| compound | space group | system | theory | remark | volume [Å³ per atom] | lab value |
|---|---|---|---|---|---|---|
| CuAu₅ | Cmmm, No. 65 | - | r²SCAN+rVV10 | - | 16 | - |
| Rb2Mg2PAs | P4mm | - | mBEEF | - | 28 | - |
| ScRhAu₂ | P4/mmm, No. 123 | - | PET-MAD-S 1.6 (machine-learned potential) | - | 17 | - |
| V5Ni | Cmmm | at 6 GPa | DFT-HSE06 | - | 12 | - |
| TlAlSSe | Pm, No. 6 | - | r²SCAN+D3(BJ) | - | 26 | - |
| HfTaNbC3 | P-3m1 | - | r²SCAN+rVV10 | - | 12 | - |
| RuRh₂ | P3̄m1, No. 164 | - | DFT-r2SCAN | - | 14 | - |
| dimanganese boride (Mn₂B) | I4/mcm, No. 140 | (100)-plane biaxial strain: +1% | DFT-r2SCAN | - | 9 | unstrained Mn2B (I4/mcm): volume 9.29 Å³/atom (diffraction) |
| Ta₃Ge₅As | C2, No. 5 | - | DFT-PBEsol | - | 16 | - |
| Ti3Pb | Cmcm | - | HISS | - | 18 | - |
| HfTa2VC2 | Pm | - | PET-OMAD-S (machine-learned potential) | - | 13 | - |
| GdGa₃O₆ | C2/m, No. 12 | - | DFT-r2SCAN | - | 13 | - |
| Br2ICl | C2/m | +1.5% biaxial strain in the (001) plane | HSE06+D3 | - | 38 | - |
| Nb6Ga2C | P4/mmm | - | MACE-MPA-0 (machine-learned potential) | - | 16 | - |
| Si₂CGe | Fmm2, No. 42 | -2.4% axial strain in the [001] direction | DFT-PBEsol | - | 16 | - |
| LiRuAs₂O₆ | R3, No. 146 | - | HISS | not the ground state; doubtful | 13 | - |
| Pb₄MgS₅ | R3̄m, No. 166 | - | DFT-PBEsol | - | 24 | - |
| ZnGa₂GeN₄ | I4̄2m, No. 121 | (001)-plane biaxial strain: +3% | DFT-r2SCAN | - | 12 | - |
| HfRhPtIn | I-4m2 | - | r²SCAN+SOC | - | 17 | - |
| RuCuBi2O6 | R3 | at 2 GPa | optPBE-vdW | not the ground state | 13 | - |
| GaSF | R3m, No. 160 | - | CHGNet 0.3.0+D3(BJ) (machine-learned potential) | - | 20 | - |
| Ni₇Au | Fm3̄m, No. 225 | - | EAM (force field) | - | 12 | - |
| ilmenite-type zinc metastannate | R3̄, No. 148 | - | DFT-PBEsol | - | 11 | - |
| ordered PbS₀.₇₅Se₀.₂₅ | Pmmm, No. 47 | - | r²SCAN+SOC | - | 27 | - |